First-principles data

DFT-HSE06 predicts that O11SrTa4 [#182] has a calculated Eg^dir of 5.21 eV and a calculated band gap with SOC of 4.88 eV. DFT-HSE06 gives IInMgTe [#160] a calculated Eg^dir of 2.52 eV and a calculated band gap with SOC of 1.80 eV. DFT-HSE06 predicts that O7RhSm3 [#63] (remark: 4f levels left out) has a calculated Eg^dir of 1.20 eV. r2SCANh predicts that NbO3Rb [#63] has a calculated Eg^dir of 5.25 eV, a calculated band gap with SOC of 5.13 eV, a mass per unit volume of 4.12 g/cm3 and an energy relative to competing phases of 76 meV/atom. DFT-HSE06 gives C4MgSi4 [#166] a calculated Eg^dir of 4.22 eV and a mass per unit volume of 3.16 g/cm3. HSE06+D3 gives S3SbSm [#62] (remark: 4f levels left out) a calculated Eg^dir of 1.60 eV. DFT-HSE06 predicts that InLiN4Zn4 [#5] has a calculated Eg^dir of 0.74 eV and a mass per unit volume of 6.05 g/cm3. DFT-HSE06 predicts that Ba2O8Si3 [#4] has a calculated Eg^dir of 6.28 eV. DFT-HSE06 predicts that Ho6IrO12 [#148] (remark: 4f levels left out) has a calculated Eg^dir of 2.17 eV. HSE06+D3 gives α-GeSe [Pnma] a calculated Eg^dir of 1.41 eV, a mass per unit volume of 5.42 g/cm3 and an energy relative to competing phases of -42 meV/atom. Experimentally, it has a smallest direct gap of 1.15 eV (single crystal, room-temperature absorption) and a density of 5.52 g/cm³ (orthorhombic). DFT-HSE06 predicts that BaC2O5 [#33] has a calculated Eg^dir of 7.06 eV, a calculated band gap with SOC of 7.03 eV, a mass per unit volume of 3.40 g/cm3 and an energy relative to competing phases of 45 meV/atom. r2SCAN+U predicts that Ni5Ti3O12 [R-3] has a calculated Eg^dir of 0.90 eV. DFT-HSE06 gives Al2MgTe4 [#38] a calculated Eg^dir of 1.53 eV. DFT-HSE06 gives GeSiAs [R-3m] a calculated Eg^dir of 0.63 eV. DFT-HSE06 predicts that Al3BC [#185] has a calculated Eg^dir of 1.97 eV. DFT-HSE06 gives Li2NbS4V [#51] a calculated Eg^dir of 1.40 eV and a calculated band gap with SOC of 1.21 eV.